Experiment gives HgS (F-43m) a volume of 25.05 Å³/atom (diffraction). Within PET-OMAD-S (machine-learned potential), cubic HgS (space group Pm-3m) is found to have a volume of 19 Å³/atom.
Experiment gives Cd3Y (Cmcm) at ambient pressure a volume of 23.13 Å³/atom (diffraction). Within r2SCAN meta-GGA, orthorhombic Cd3Y (space group Cmcm) (at 2 GPa) is found to have a volume of 24 Å³/atom.